Calculated properties

optB88-vdW run on ordered W0.5Mo0.5S2 (P-6m2), -2% uniaxial deformation along [11-20] finished: calculated band gap Eg = 0.92 eV [measured: unstrained W0.5Mo0.5S2 (alloy, P63/mmc): band gap 1.4 eV (photoluminescence at ambient conditions)]
r²SCAN run on Sr3HfSn2S9 (Cmmm) finished: calculated band gap Eg = 0.00 eV
HSE06 run on wurtzite AlSb finished: calculated band gap Eg = 1.48 eV [measured: AlSb (sphalerite, F-43m): band gap 1.6 eV (298 K)]
AM05 run on Mn3FeF8 (P2/m) finished: calculated band gap Eg = 0.00 eV
GGA-PBEsol run on Au2PdInSn4 (P2/m), -0.75% biaxial strain in the (001) plane finished: calculated band gap Eg = 0.00 eV
GGA-PBEsol run on NaVO2 (C2/m), +2.4% isotropic strain within the (100) plane finished: calculated band gap Eg = 0.00 eV
HSE06 run on ordered In0.5Ga0.5Sb (P3m1), -1% isotropic strain within the (10-10) plane (remark: doubtful: the step to a band edge, which was taken from another method's bands, may not hold here) finished: calculated band gap Eg = 0.00 eV [measured: unstrained In0.5Ga0.5Sb (alloy, F-43m): band gap 0.34 eV]
GGA-PBE run on NbW3S2Se6 (Cm), +0.8% isotropic strain within the (001) plane finished: calculated band gap Eg = 0.00 eV
GGA-PBEsol run on B3AlN2P2 (P3m1) finished: calculated band gap Eg = 0.55 eV
SCAN run on rhombohedral KNbO3, +1% isotropic strain within the (0001) plane finished: calculated band gap Eg = 2.85 eV
GGA-PBEsol run on ZnO finished: calculated band gap Eg = 0.77 eV [measured: band gap 3.3 eV (hexagonal)]
HSE06@PBE run on Cs2NaF3 (P-3m1) finished: calculated band gap Eg = 7.64 eV
GGA-PBE run on ordered TiGe0.5Si1.5 (C222), -0.75% uniaxial deformation along [001] finished: calculated band gap Eg = 0.00 eV
GGA-PBE run on MgZr2O5 (Cmcm) finished: calculated band gap Eg = 4.31 eV
r²SCAN run on Ga2AlN2P (P3m1) finished: calculated band gap Eg = 0.00 eV
HSE06@PBE run on NaTaN2 (R-3m), +3% isotropic strain within the (0001) plane finished: calculated band gap Eg = 2.53 eV
GGA-PBEsol run on Sn2CGe (R3m), -1% uniaxial deformation along [1-100] finished: calculated band gap Eg = 0.00 eV
AM05 run on Pb (Fm-3m) finished: calculated band gap Eg = 0.00 eV [measured: band gap 0 eV (a metal, no gap)]
LDA run on ε-FeSi (remark: doubtful: the gap is so narrow that the bands may be crossed or inverted) finished: calculated band gap Eg = 0.11 eV [measured: band gap 0.05 eV (B20, at low temperature, approximate)]
PBE+D3(BJ) run on Mo3ReS8 (P-6m2), -1.5% uniaxial strain along [1-100] finished: calculated band gap Eg = 0.00 eV
HSE06 run on In2AlN3 (Cmc21), -3% uniaxial deformation along [010] finished: calculated band gap Eg = 2.04 eV
HSE06+D3(BJ)-ATM run on MgZn2Te3 (Imm2) finished: calculated band gap Eg = 2.51 eV
GGA-PBEsol run on ZrSeTe, 2D form finished: calculated band gap Eg = 0.35 eV
r2SCAN+D3(BJ) run on GaS (P-6m2), +3% isotropic strain within the (0001) plane finished: calculated band gap Eg = 1.44 eV [measured: unstrained GaS (P63/mmc): band gap 2.53 eV]
GW (G₀W₀@PBEsol) run on NaNbS2 (P63/mmc) finished: calculated band gap Eg = 0.95 eV
HSEsol run on CsKPdF6 (F-43m), keeping the CsKNiF6 lattice finished: calculated band gap Eg = 4.36 eV
HSE06@PBE run on zinc blende ZnS (F-43m) finished: calculated band gap Eg = 3.18 eV [measured: band gap 3.8 eV (sphalerite, p-type)]
HSE06 run on WMoS2Se2 (P3m1) finished: calculated band gap Eg = 1.14 eV [measured: WMoS2Se2 (alloy, P63/mmc): optical gap 1.74 eV (nanostructure, UV-Vis absorbance)]
PBE0@PBE run on ordered Cd0.5Zn0.5Te (Pmm2), +1% isotropic strain within the (001) plane finished: calculated band gap Eg = 2.17 eV
HSE06 run on PbO, 2D form, uniaxial strain εyy = +6%, y in-plane and ⊥ shortest lattice vector finished: calculated band gap Eg = 3.44 eV
GGA-PBE run on ordered Ta0.5Nb0.5N (P-3m1), under +2.25% shear between [1-100] and [0001] finished: calculated band gap Eg = 0.00 eV
GGA-PBE run on NaLuO2 (R-3m) finished: calculated band gap Eg = 3.59 eV